Simulation summary

- titanium tin carbide MAX phase: r2SCAN, corrected for spin-orbit coupling formation energy from the elements -0.80 eV/atom
- rock-salt HfN in Fm-3m: HSEsol formation energy from the elements -1.92 eV/atom; vs experiment: formation enthalpy -374 kJ/mol, or -1.938 eV/atom (298 K)
- bismuth thiophosphate in #73: revPBE formation energy from the elements -0.26 eV/atom
- delta-aluminum oxyhydroxide in #31: MS2 formation energy from the elements -2.34 eV/atom; vs experiment: AlO(OH) (boehmite, Cmcm): formation enthalpy -1000 kJ/mol, or -2.591 eV/atom (298 K)
- Yb2Ni12P7 in #174: HSE06+D3 formation energy from the elements -0.86 eV/atom
- NaInTe2 in #140: BLYP formation energy from the elements -0.62 eV/atom
- triclinic CuWO4 in P-1: PBE formation energy from the elements -1.58 eV/atom; vs experiment: formation enthalpy -1105 kJ/mol, or -1.9088 eV/atom (298 K)
- delafossite cuprous chromite: B3LYP formation energy from the elements -1.86 eV/atom; vs experiment: formation enthalpy -670.8 kJ/mol (delafossite 3R, powder, 298 K, third-law analysis of literature emf data with measured heat capacity)
- α-arsenic telluride in #12: MS2 formation energy from the elements -0.01 eV/atom; vs experiment: formation enthalpy -37.7 kJ/mol (monoclinic, 298.15 K)
- Hf3Si2 in #127: PET-OMat (a learned potential that was trained on PBE), at its own relaxed structure and not DFT's formation energy from the elements -0.80 eV/atom
- violet tungsten oxide in #10: rev-vdW-DF2 formation energy from the elements -2.27 eV/atom; vs experiment: formation enthalpy -13800 kJ/mol (monoclinic)
- Ti4O7 in P-1: PET-OMATPES (a learned potential that was trained on r2SCAN), at its own relaxed structure and not DFT's formation energy from the elements -3.23 eV/atom; vs experiment: formation enthalpy -3389.6 kJ/mol, or -3.1937 eV/atom (298 K)
- Tl3PS4 in Pnma: r2SCANh formation energy from the elements -0.54 eV/atom
- Mg2Pb in Fm-3m: r2SCAN+rVV10, corrected for spin-orbit coupling formation energy from the elements -0.18 eV/atom; vs experiment: formation enthalpy -52.72 kJ/mol
- Mo5Ge3 in #193: PBE formation energy from the elements -0.01 eV/atom
- B2 nitinol in #221: r²SCAN formation energy from the elements -0.33 eV/atom; vs experiment: formation enthalpy -62.19 kJ/mol, or -0.3223 eV/atom (solution calorimetry in liquid Al)